First-principles data

| Crystal | Symmetry | System | Theory | Elastic stiffness c44 [GPa] | Poisson's ratio (Voigt–Reuss–Hill average) | Longitudinal sound speed in the polycrystalline material [km/s] | Polycrystalline shear wave velocity [km/s] | Debye characteristic temperature from elastic data [K] | expt. |
|---|---|---|---|---|---|---|---|---|---|
| rock-salt mercury selenide | Fm-3m | - | DFT (r2SCAN) | 20.19 | 0.373 | 3.057 | 1.376 | 160.7 | HgSe (F-43m): Poisson's ratio = 0.361 (isotropic average of measured elastic constants); HgSe (zincblende, F-43m): Debye temperature = 151 K (from elastic constants, low-temperature limit) |
| In2AlBi3 | P3m1 | on the lattice of In2AlSb3 | MACE-MPA-0 (machine-learned potential) | 6.70 | 0.433 | 3.121 | 1.072 | 112.1 | - |